PdAl [P213] | PBEsol | volume: 14.3 Å³ per atom
A-type yttrium sesquioxide [P-3m1, No. 164] | PBEsol | volume: 13.2 Å³ per atom; vs measured: Y2O3 (Ia-3): volume = 14.90 Å³/atom (295 K, diffraction)
2H-SiC [P63mc], +1.2% uniaxial strain along [1-100] | Tersoff (force field) | volume: 10.4 Å³ per atom; vs measured: unstrained SiC (P63mc): volume = 10.34 Å³/atom (diffraction)
Ag3Cu5 [Cmmm, No. 65] | PET-MAD-S 1.6 (machine-learned potential) | volume: 13.7 Å³ per atom